Calculated properties

Compound & Space group & System & measured & Functional & Result \\
\hline
ZrTa2 & I4/mmm & -3% uniaxial strain along [001] & - & PET-MAD-S 1.6 (machine-learned potential) & strain energy per atom 3.108 meV/atom; σ (uniaxial, tension positive) -1.749 GPa \\
rhombohedral Bi2STe2 & R3m & - & Bi2STe2 (R-3m): volume = 32.48 Å³/atom (diffraction) & revPBE+D3(BJ) & cell volume per atom 29.8 Å³/atom \\